DFT results

Task: estimate the r2SCAN+SOC result for AgCu5 in P4/mmm, #123 (uniaxial [110] strain of +1.5%).
Answer: volume 12 Å³ per atom

Q: What does r2SCAN+rVV10+SOC give for Li2TlAsBr6 in R-3?
A: The volume is 30 Å³ per atom.

Q: What does r2SCAN give for Ta2VIr3Rh3Zn3 in Imm2, #44?
A: The volume is 14 Å³ per atom.

Q: What does PBEsol give for AgZnInS3 in Cm (remark: doubtful: it relaxed to a cell whose proportions differ from the given one's by over 8%)?
A: The volume is 22 Å³ per atom.

Task: estimate the r2SCAN+SOC result for MgLaZnIn in F-43m.
Answer: volume 24 Å³ per atom

Task: estimate the r2SCAN result for BaAg2TiF8 in P2/m, #10 (+1.5% (100) biaxial strain).
Answer: volume 16 Å³ per atom

Q: What does r2SCAN give for InGa2AlSb4 in Cm, #8?
A: The volume is 30 Å³ per atom.

Q: What does BEEF-vdW give for TaRhCoZn in I-4m2, #119 (under 20 GPa pressure)?
A: The volume is 13 Å³ per atom.

Q: What does HSE06 give for KLi2Sb in R-3m, #166?
A: The volume is 28 Å³ per atom.

Q: What does PET-OMat-S (machine-learned potential) give for Y2S3 in C2/m, #12?
A: The volume is 26 Å³ per atom.
Experiment gives Y2S3 (P21/m) a volume of 23.57 Å³/atom (293 K, diffraction).

Q: What does rev-vdW-DF2 give for ZrS2 in P63mc, #186 (uniaxial [0001] strain of +2.4%)?
A: The volume is 23 Å³ per atom.

Task: estimate the PBEsol result for Li3OI in Pm-3m.
Answer: volume 14 Å³ per atom

Q: What does HISS+SOC give for rock-salt ZrC?
A: The volume is 13 Å³ per atom.
As measured, it has a volume of 12.98 Å³/atom (298 K, diffraction).

Q: What does MACE-MPA-0 (machine-learned potential) give for HfScAu8Zn2 in P-1, #2?
A: The volume is 18 Å³ per atom.

Task: estimate the PBE0 result for ScAlN2 in R-3m, #166 (under 10 GPa pressure).
Answer: volume 9 Å³ per atom

Task: estimate the HSE06 result for LaScCu2O4 in P-3m1, #164.
Answer: volume 16 Å³ per atom

Task: estimate the LDA result for In2GaP3 in I-4m2, #119 (under 2 GPa pressure).
Answer: volume 22 Å³ per atom

Q: What does PBEsol give for HgAs2 in Pna21, #33?
A: The volume is 27 Å³ per atom.

Q: What does HSE06 give for Ba3Pb3Sr2Ta4O18 in P-6, #174?
A: The volume is 16 Å³ per atom.

Q: What does PET-OMat-S (machine-learned potential) give for Sc4P3N in Pm-3m, #221?
A: The volume is 17 Å³ per atom.

Task: estimate the HISS result for hexagonal Gd2O3 in P-3m1, #164 (-3.6% (10-10) biaxial strain).
Answer: volume 14 Å³ per atom
When unstrained Gd2O3 (Ia-3) is measured, the volume is 15.70 Å³/atom (diffraction).

Task: estimate the r2SCAN result for 15R-ZnS in R3m, #160.
Answer: volume 20 Å³ per atom
In experiments on it, the volume is 19.85 Å³/atom (15-layer polytype, diffraction).

Task: estimate the PET-OMAD-S (machine-learned potential) result for Cd3ZnO4 in Pm, #6.
Answer: volume 15 Å³ per atom

Task: estimate the PET-OMat-S (machine-learned potential) result for MgZnO2 in R3m, #160 (under 6 GPa pressure).
Answer: volume 12 Å³ per atom

Task: estimate the PET-MAD-S 1.6 (machine-learned potential) result for ZrSi2-type HfGe2.
Answer: volume 18 Å³ per atom
In experiments on it, the volume is 18.03 Å³/atom (diffraction).

Q: What does r2SCAN give for In2Al3Sb5 in I-4m2, #119 (under 1 GPa pressure)?
A: The volume is 31 Å³ per atom.

Q: What does HSE06 give for Nb5Ru in P4/mmm, #123?
A: The volume is 17 Å³ per atom.

Q: What does PBEsol give for LiN3 in C2/m, #12?
A: The volume is 11 Å³ per atom.

Q: What does SevenNet-l3i5 (machine-learned potential) give for In3Al2AsSb4 in R3m, #160 (under 3 GPa pressure)?
A: The volume is 31 Å³ per atom.

Task: estimate the r2SCAN result for Mg2HgZn3Te6 in P3m1.
Answer: volume 31 Å³ per atom

Task: estimate the rev-vdW-DF2 result for TiGeO4 in I-4m2 (-2.4% biaxial strain in the (001) plane).
Answer: volume 11 Å³ per atom

Q: What does PBEsol give for Al4BNPAs3 in Cm, #8?
A: The volume is 18 Å³ per atom.